Crystal, Symmetry, System, Theory, Remark, Ionization potential [eV], experiment
S3 Se1 W2, "Pm, #6", "2D sheet, number of layers: 2", PBE+D3(BJ), doubtful, 5.19, -
Br2 Cl1 Cs1 Ge1, "Cm, #8", "(010)-oriented surface, 4.0 Å slab", rSCAN, -, 6.12, -
cristobalite SiO2, "P4_12_12, #92", "(100)-oriented surface, 7.6 Å slab", PW91, -, 8.07, SiO2 (amorphous): ionisation energy = 9.4 eV
Hf3 S6 Se2 Sn1, -, "neutral vacancy on the S sublattice (next to 2 Hf and 1 Sn) in a sheet, 36-site supercell", r2SCAN, doubtful, 6.06, -
zinc-blende AlAs, -, "(110)-oriented surface, 10.1 Å slab", r²SCAN+rVV10, -, 5.64, AlAs (F-43m): ionisation energy = 6 eV
Au1 Cs2 Cu1 O2, "C2/m, #12", "(010)-oriented surface, 8.7 Å slab", PBEsol, -, 2.54, -
Ge4Si, C2/m, "(100) surface, 5.7 Å film, hydrogen-capped", LDA, doubtful: the cell's symmetry or starting geometry may have kept it from a lower structure, 5.01, -
1T-SnS2, -, "2D sheet, number of layers: 5", PBE+D3(BJ), -, 6.59, "SnS2 (P-3m1): ionisation energy = 6.44 eV (single crystal, 300 K, slight surface contamination, possible band bending, XPS)"
Cl6 Co1 Ir1, -, 2D sheet, HSE06, -, 7.38, -
Al1 Ga1 N3 Y1, "P2_1, #4", "(100)-oriented surface, 5.1 Å slab", PBE, -, 3.48, -
zinc-blende ZnSe, "F-43m, #216", "(110)-oriented surface, 15.9 Å slab", PBE, -, 5.64, ionisation energy = 6.82 eV ((110) face)
rock-salt CaSe, Fm-3m, "(001) surface, 8.9 Å film", BLYP, -, 4.55, -
Al1 N4 Y3, "R-3m, #166", "(11-20)-oriented surface, 6.7 Å slab", r2SCAN, -, 3.05, -
zinc-blende GaP, -, "(110)-oriented surface, 9.6 Å slab", PBE+D3(BJ), -, 5.33, ionisation energy = 6.01 eV ((110) face)
orthorhombic SnSe, "Pnma, #62", "2D sheet, number of layers: 2", RPBE+SOC, -, 4.24, "SnSe (orthorhombic (GeS-type, Pnma)): ionisation energy = 4.92 eV ((100) face, XPS secondary cut-off)"
Br1 Ge2 N1, -, 2D sheet, SCAN, -, 5.56, -